Calculated properties

r2SCAN+rVV10 gives C₁₄H₂₄Ge₂ (C2/m) an average volume per atom of 9.7 Å3/atom. PBEsol gives O6 Ru1 Ti2 (P312) an average volume per atom of 10.2 Å3/atom. MACE-MPA-0 (machine-learned potential) predicts that Ag1 Cd1 S4 Sb1 (C2) (I-4 ordering) has an average volume per atom of 27.9 Å3/atom. rev-vdW-DF2 predicts that tetradymite (Bi2STe2) (R-3m) has an average volume per atom of 31.6 Å3/atom. In the lab, it shows a volume of 32.48 Å³/atom (diffraction). r2SCAN+D3(BJ) predicts that TiMo2S4Te2 (P3m1) has an average volume per atom of 21.2 Å3/atom. PET-MAD-S 1.6 (machine-learned potential) predicts that Sr2Ir2Al7Cd (P2/m) has an average volume per atom of 20.6 Å3/atom. r²SCAN predicts that In4BP5 (R3m) has an average volume per atom of 23.0 Å3/atom. PET-OMat-S (machine-learned potential) predicts that Hf2N (I41/amd) (+1.6% uniaxial strain along [110]) has an average volume per atom of 15.8 Å3/atom. EAM (force field) gives Co3 Fe3 Pt2 (Fmmm) an average volume per atom of 11.9 Å3/atom. MACE-MPA-0+D3(BJ) (machine-learned potential) gives NiAs-type magnesium telluride an average volume per atom of 25.4 Å3/atom. In experiments on MgTe (P63mc), the volume is 32.42 Å³/atom (diffraction). SCAN+rVV10 predicts that Au1 F1 O2 (C222₁) has an average volume per atom of 13.3 Å3/atom. optB88-vdW gives Au1 O2 Sb1 (P6₃/mmc) an average volume per atom of 18.0 Å3/atom. r²SCAN gives C3 Ge2 Sn3 (Pm) (under uniaxial strain of +1.5% in the [100] direction) an average volume per atom of 18.0 Å3/atom. MACE-MPA-0 (machine-learned potential) predicts that Co1 Ni9 Pt2 (P4/mmm) has an average volume per atom of 11.8 Å3/atom. PET-MAD-S 1.6 (machine-learned potential) predicts that Al5P2AsSb2 (R3m) has an average volume per atom of 24.4 Å3/atom. LDA gives Mn3Ge (Pm-3m) (spins 120° order) an average volume per atom of 11.6 Å3/atom. AM05 predicts that Al4 As5 Bi1 In2 (P3m1) (biaxially strained by -1.5% in the (0001) plane) has an average volume per atom of 25.6 Å3/atom. PET-OMat-S (machine-learned potential) gives Ga1 Gd1 Sc1 (I4/mmm) an average volume per atom of 24.6 Å3/atom. LDA gives Cu1 Ni2 Sn1 (P4/mmm) an average volume per atom of 12.4 Å3/atom. When Cu1 Ni2 Sn1 (Fm-3m) is measured, the volume is 13.05 Å³/atom (diffraction). PET-OMat-S (machine-learned potential) gives Ba2 O5 Sc2 (Pbam) an average volume per atom of 16.1 Å3/atom. PET-MAD-S 1.6+D3(BJ) (machine-learned potential) gives ScB4Sb5 (I-4) an average volume per atom of 20.8 Å3/atom. r2SCAN+D3(BJ)-ATM gives C₄HN₅ (P2₁/c) (under uniaxial strain of +0.5% in the [100] direction) an average volume per atom of 12.4 Å3/atom. In experiments on unstrained C4HN5 (P21/c), the volume is 12.72 Å³/atom (200 K, diffraction). GFN1-xTB (tight binding) gives Ag1 Au1 Br2 Cu1 I2 (C2) (remark: doubtful: it relaxed to a cell whose proportions differ from the given one's by over 8%) an average volume per atom of 31.9 Å3/atom. MS-PBEl gives Bi4 Cd1 Ga4 Se1 (R3m) an average volume per atom of 31.9 Å3/atom.